DFT results

compound & symmetry & system & method & remark & result & measured \\
\hline
Mg2Sc3Hf & P4/mmm & - & r2SCAN+SOC & - & volume 23.4 Å³ per atom & - \\
ScCuOS & R-3m, rhombohedral & Cl_O defect, 1 of 8 replaced & DFT (LDA) & - & net magnetic moment of the simulation cell (spin only) 1 μB; largest atomic spin magnetic moment 0.276 μB & - \\
PbFI & P4/nmm, tetragonal & freestanding sheet, 2 ML & DFT (LDA) & - & ionization energy 6.62 eV & - \\
WNi₄ & C2/m, monoclinic & - & DFT-PBEsol & - & volume 11.8 Å³ per atom & WNi4 (I4/m): volume = 11.67 Å³/atom (diffraction) \\
PtNi₅Al₆ & Pmmm, orthorhombic & - & r2SCAN+rVV10 & - & average DOS within approximately ±0.4 eV of the Fermi level 0.412 states/eV per atom & - \\
Ca2Pd2Bi & C2/c & (100) surface, 9.7 Å film & MACE-MPA-0 (machine-learned potential) & - & surface energy γ 0.69 J m⁻² & - \\
La₂Pd₅Zn₂ & P4/mmm, tetragonal & - & DFT (r2SCAN) & - & average DOS within approximately ±0.4 eV of the Fermi level 0.427 states/eV per atom & - \\
L12-ordered Au₃Cu & - & Be_Au defect, 1 of 24 replaced & r2SCAN+SOC & - & average DOS within approximately ±0.4 eV of the Fermi level 0.303 states/eV per atom & - \\
FrLuS₂ & P6₃/mmc, hexagonal & - & hybrid DFT (HSE06) & - & volume 28.7 Å³ per atom & - \\
Y6Rh5Cu & Cmmm & (010) surface, 7.2 Å film & HISS & doubtful: it includes the strain energy of another functional's geometry & surface energy γ 1.37 J m⁻² & - \\
LiBaSb & P6₃/mmc, hexagonal & - & HISS & - & calculated max. energy gap near E_F 1.321 eV; calculated energy gap between occupied and unoccupied states 1.321 eV & - \\
MnPdNi4 & F-43m & - & DFT-PBEsol & - & average DOS within approximately ±0.4 eV of the Fermi level 1.486 states/eV per atom; spin polarization ratio near the Fermi energy -22.33 %; largest atomic spin magnetic moment 3.693 μB & - \\
Hf₃TiS₂Se₆ & C2, monoclinic & freestanding sheet, 2 ML & GLLB-SC & - & calculated E_g^dir 0.797 eV & - \\
BeAg₂SnSe₄ & I-4, tetragonal & (100)-oriented surface, slab thickness = 8.8 Å & N12-SX & - & calculated energy gap 1.73 eV & - \\
Ag5Cu4 & I4/mmm & (110) surface, 8.0 Å film & DFT (r2SCAN) & - & surface energy γ 1.20 J m⁻² & - \\
AgSbO₃ & C2/m, monoclinic & - & DFT (r2SCAN) & - & cell parameter a 5.392 Å; lattice parameter b 9.200 Å; cell parameter along the c axis 6.249 Å & - \\
SrAuAs & P-6m2, hexagonal & (11-20)-oriented surface, slab thickness = 8.9 Å & r2SCAN+SOC & - & ionization energy 3.75 eV & - \\
ZrV₃Mo₂N₆ & P3m1, trigonal & Cr_Mo defect (site 1 of 2), doped with 16.7% chromium & DFT (r2SCAN) & - & cell parameter a 2.836 Å; cell parameter along the c axis 16.45 Å; average of the 6 shortest interatomic distances from the doping site 2.112 Å; atomic volume change ΔΩ/Ω_0 -1.018 % & - \\
Ga₃Al₂As₃Sb₂ & Cm, monoclinic & (010)-oriented surface, slab thickness = 6.2 Å & HISS+SOC & - & CBM depth below vacuum 4.67 eV & - \\
A15 Ti₃Pt & - & Ta_Ti defect, 1 of 24 replaced & hybrid DFT (HSE06) & - & average DOS within approximately ±0.4 eV of the Fermi level 0.813 states/eV per atom & - \\
La2Ni3CuAs4 & P-4m2 & Pt substituting for Cu, 1 in 4 & r2SCAN+rVV10 & - & average DOS within approximately ±0.4 eV of the Fermi level 0.395 states/eV per atom & - \\
TaIr₂Cu & I4/mmm, tetragonal & (100)-oriented surface, slab thickness = 4.0 Å & hybrid DFT (HSE06) & - & work function Φ 5.04 eV & - \\
Mn₂FeCo₅Ni₁₂ & Pm, monoclinic & - & hybrid DFT (HSE06) & doubtful: it includes the strain energy of another functional's geometry & enthalpy of formation -0.16 eV per atom & - \\
Ag₃InTiSe₄ & P-43m, cubic & - & rMS-RPBEl & - & volume 28.9 Å³ per atom & - \\